DFT results

We ran r²SCAN+rVV10 on the nickel indium tantalum telluride Ni₁₂In₆TaTe₁₂ (P2₁/m, #11) and found that its net magnetization is 0.00 μ_B/atom.
When the vanadium cadmium carbide V₁₄Cd₃C₇ (R3m, #160) is calculated with r²SCAN, the theoretical E_gap is 0.00 eV.
We ran HSE on Rb3TaTe4 (I-43m) and found that its theoretical smallest direct gap is 2.01 eV.
When the potassium barium aluminum telluride KBaAlTe₃ (Pnma, #62) is calculated with r²SCAN+rVV10, the density is 4.46 g/cm3, the formation energy with respect to competing phases is 18 meV per atom and the cohesion energy is 3.72 eV per atom.
When Be₂SbI (Pna2₁, #33) is calculated with r²SCAN, the density is 4.58 g/cm3, the formation energy with respect to competing phases is 226 meV per atom and the cohesion energy is 2.88 eV per atom.
When intermetallic LuScMg₄Rh₄(010) (Cmmm, #65) is calculated with r²SCAN, the vacuum work function is 3.07 eV.
When In₃P₃Se₄S₈ (C2, #5) is calculated with HSE06+D3, the theoretical E_gap is 2.91 eV.
When the barium scandium oxide Ba₂Sc₂O₅ (Pbcm, #57) is calculated with r²SCAN, the compression modulus is 108 GPa.
When CuAlSiTe4 (I-4) is calculated with a search for surface states (r²SCAN+rVV10) (remark: may differ on a face or cut of like energy; a learned potential puts a cut that couldn't be used 0.05 J/m² lower), the theoretical part of the energy gap E_g taken up by surface states is 1.01 eV.
When Ra2SrTi2O7 (I4/mmm) is calculated with HSE, the theoretical smallest direct gap is 3.54 eV and the theoretical band gap including spin-orbit coupling is 3.37 eV.
We ran r²SCAN on the (001) face of radium titanium oxide Ra₃Ti₂O₇ (I4/mmm, #139) and found that its surface energy σ is 0.28 J/m^2.
We ran r²SCAN+rVV10 on VO₁₀N₃(001) (P2₁/c, #14) and found that its surface energy σ is 0.16 J/m^2.
We ran r²SCAN on intermetallic Sc₄Ir₃Hg₂ (Cmmm, #65) and found that its mean atomic volume is 18.7 Å³ per atom.
When the mercury beryllium telluride HgBe₃Te₄ (P6₃mc, #186) is calculated with r²SCAN+rVV10, the enthalpy of formation is -0.35 eV per atom.
We ran r²SCAN on Y3Os (Pnma) and found that its density is 7.05 g/cm3, its formation energy with respect to competing phases is -19 meV per atom, its cohesion energy is 5.35 eV per atom and its DOS at E_F is 0.66 per eV per atom.
When intermetallic Zr₃Fe₅Al (P6₃/mmc, #194) is calculated with r²SCAN, the compression modulus is 131 GPa.
When GeO2 (phase not stated) is measured, the formation enthalpy is -551 kJ/mol (298 K). We ran r²SCAN+rVV10 on germania (Pbca, #61) and found that its enthalpy of formation is -1.84 eV per atom.
We ran r²SCAN+rVV10 on In₈Sc₇CaHTe₁₆ (P1, #1) (no spin) and found that its mean atomic volume is 28.9 Å³ per atom.
When Tl7HgRu8O28 (R-3m) is calculated with r²SCAN, the enthalpy of formation is -1.02 eV per atom.
We ran r²SCANh on the samarium yttrium titanium oxide SmY₃Ti₄O₁₄ (R3̄m, #166) (remark: 4f moments left out) and found that its net magnetization is 0.00 μ_B/atom.
When La4Y2O9 (C2/m) is calculated with r²SCAN, the density is 6.10 g/cm3, the formation energy with respect to competing phases is 19 meV per atom and the cohesion energy is 7.02 eV per atom.
When the (010) surface of B5As3S3 (Pna21) is calculated with r²SCAN+rVV10, the surface energy σ is 0.95 J/m^2.
When the tantalum aluminum carbide Ta₂AlC (P3̄m1, #164) is calculated with r²SCAN, the net magnetization is 0.10 μ_B/atom.
When HfFe6Si4P2 (Immm) is calculated with r²SCAN, the mean atomic volume is 12.2 Å³ per atom.
When the titanium tantalum carbide Ti₇TaC₈ (Fm3̄m, #225) is calculated with r²SCAN, the density is 6.19 g/cm3, the formation energy with respect to competing phases is -2 meV per atom, the cohesion energy is 7.32 eV per atom and the DOS at E_F is 0.17 per eV per atom.
Experiment gives Ga2S3 (Cc) a volume of 21.34 Å³/atom (294 K, diffraction). We ran HSE on monoclinic gallium(III) sulfide (Cc, #9) and found that its mean atomic volume is 22.1 Å³ per atom.
When W2As4S7 (R3) is calculated with HSE, the theoretical E_gap is 2.00 eV.
When the barium phosphide BaP₁₀ (Cmc2₁, #36) is calculated with r²SCAN, the shear modulus is 21 GPa and the elastic modulus (E) is 51 GPa.
When KB₂C₄N₂ (P6̄m2, #187) is calculated with r²SCAN, the net magnetization is 0.00 μ_B/atom.
We ran r²SCAN on the strontium platinum titanium oxide Sr₃PtTi₂O₉ (C2/m, #12) and found that its mean atomic volume is 12.0 Å³ per atom.
When Pb₄O₃Br₂ (Pbam, #55) is calculated with HSE06+D3, the theoretical E_gap is 2.56 eV.
When Ca₁₆Si₃Sb₂Te₇ (Pm, #6) is calculated with r²SCAN+rVV10, the enthalpy of formation is -1.28 eV per atom.